Compound	Space group	System	Method	Result	expt.
trigonal BaBe2ZnB2O6F2	P-3, #147	at 2 GPa	HSE06	lattice parameter a 4.584 Å; lattice parameter c 7.648 Å; density ρ 4.489 g/cc; mean nearest-neighbour (NN) spacing 1.590 Å; minimum distance from Ba to its nearest neighbors 2.691 Å; maximum first-shell Ba–neighbour separation r$_{max}$ 3.004 Å	BaBe2ZnB2O6F2 (P-3) at ambient pressure: a = 4.6, c = 7.704 Å (293 K, X-ray diffraction)
La$_{3}$Y$_{2}$LuO$_{9}$	P3m1	-	r2SCAN	lattice parameter a 3.791 Å; lattice parameter c 17.87 Å; density ρ 6.823 g/cc; mean nearest-neighbour (NN) spacing 2.333 Å; minimum distance from Y to its nearest neighbors 2.246 Å	-
InNbP2O8	C2/m	at 3 GPa	HSE06	lattice parameter a 8.457 Å; length of lattice vector b 5.202 Å; lattice parameter c 8.024 Å; density ρ 3.748 g/cc; mean nearest-neighbour (NN) spacing 1.663 Å; minimum distance from O to its nearest neighbors 1.469 Å	-
Ni$_{3}$GeTe$_{2}$	P6$_{3}$/mmc	-	r2SCAN+D3(BJ)	lattice parameter a 3.901 Å; lattice parameter c 16.26 Å; density ρ 7.807 g/cc; mean nearest-neighbour (NN) spacing 2.460 Å	a = 3.911, c = 16.02 Å (hexagonal), density = 7.89 g/cm³ (hexagonal, X-ray density)
CsRbAg$_{6}$Te$_{4}$	C2/m	-0.8% uniaxial strain along [001]	HSE06	lattice parameter a 18.09 Å; length of lattice vector b 6.170 Å; lattice parameter c 10.57 Å; density ρ 4.785 g/cc; mean nearest-neighbour (NN) spacing 2.872 Å; minimum distance from Ag to its nearest neighbors 2.667 Å	-
AsTe	Fm-3m	-	r2SCAN	lattice parameter a 5.904 Å; density ρ 6.538 g/cc; mean nearest-neighbour (NN) spacing 2.952 Å; minimum distance from As to its nearest neighbors 2.952 Å; maximum first-shell As–neighbour separation r$_{max}$ 2.952 Å	-
C$_{6}$Cl$_{2}$N$_{2}$S$_{4}$	P2$_{1}$/c	at 8 GPa	r2SCAN+D3(BJ)	lattice parameter a 3.369 Å; length of lattice vector b 7.341 Å; lattice parameter c 15.04 Å; density ρ 2.713 g/cc; mean nearest-neighbour (NN) spacing 1.482 Å; minimum distance from S to its nearest neighbors 1.624 Å	C6Cl2N2S4 (P21/c): a = 3.85, b = 7.958, c = 15.528 Å (293 K, X-ray diffraction, on the paper's own axes)
ordered SnS$_{0.75}$Te$_{0.25}$	Cmmm	at 2 GPa	r2SCAN	lattice parameter a 8.295 Å; length of lattice vector b 11.77 Å; lattice parameter c 4.177 Å; density ρ 5.689 g/cc; mean nearest-neighbour (NN) spacing 2.892 Å; minimum distance from Te to its nearest neighbors 3.041 Å	-
BaB$_{2}$GeO$_{6}$	R$\bar{3}$	-	r2SCAN	lattice parameter a 4.859 Å; lattice parameter c 17.23 Å; density ρ 4.630 g/cc; mean nearest-neighbour (NN) spacing 1.562 Å	-
KInSe$_{2}$	I$\bar{4}$2d	-	HSE06	lattice parameter a 7.494 Å; lattice parameter c 9.546 Å; density ρ 3.863 g/cc; mean nearest-neighbour (NN) spacing 2.763 Å	-
NaRa$_{2}$ReO$_{6}$	Fm$\bar{3}$m	-	HSE06	lattice parameter a 8.436 Å; density ρ 8.378 g/cc; mean nearest-neighbour (NN) spacing 2.147 Å	-
Cd$_{4}$MnPd$_{5}$	P4/mmm	spins alternating (001) planes	PBEsol	lattice parameter a 2.998 Å; lattice parameter c 17.86 Å; density ρ 10.72 g/cc; mean nearest-neighbour (NN) spacing 2.751 Å	-